Computed values

| formula | space group | system | theory | cell volume per atom [Å3/atom] | measured |
|---|---|---|---|---|---|
| ordered Ge0.2Si0.8 | Cm | -1% biaxial strain in the (100) plane | PET-OMat-S (machine-learned potential) | 20.7 | - |
| Hf3SnO8 | P-4m2 | at 12 GPa | DFT (PBE) | 10.8 | - |
| 6H-zinc(II) sulfide | - | started as P63mc (form 2) | Stillinger-Weber (force field) | 19.7 | ZnS (16-layer polytype, P63mc): volume 19.78 Å³/atom (diffraction) |
| manganese aluminum | Pm-3m | - | DFT (PBE) | 12.8 | - |
| NaCl-type tin monoarsenide | - | - | DFT (PBEsol) | 23.3 | - |
| CuAu-ordered Ga2SbAs | P-4m2 | +0.8% biaxial strain in the (110) plane | MACE-MPA-0 (machine-learned potential) | 26.9 | - |
| In2Ga2AlN5 | Imm2 | +1% biaxial strain in the (001) plane | GFN1-xTB (tight binding) | 14.4 | - |
| Bi4Sb2Te9 | C2/m | +1.5% biaxial strain in the (001) plane | PET-OMat-S+D3(BJ) (machine-learned potential) | 33.7 | - |
| half-Heusler MgAuSn | - | +1.2% uniaxial strain along [110] | PBE+D3 | 22.9 | unstrained MgAuSn (F-43m): volume 21.95 Å³/atom (diffraction) |
| ordered Ta0.5Nb0.5Al2 | P2 | - | PET-MAD-S 1.6 (machine-learned potential) | 16.3 | - |
| Rh3Si2 | P-3m1 | -2% biaxial strain in the (0001) plane | DFT (PBEsol) | 13.5 | - |
| Cs2Au2I3Cl3 | Fmm2 | -2.4% uniaxial strain along [001] | PET-OMAD-S+D3(BJ) (machine-learned potential) | 31.8 | - |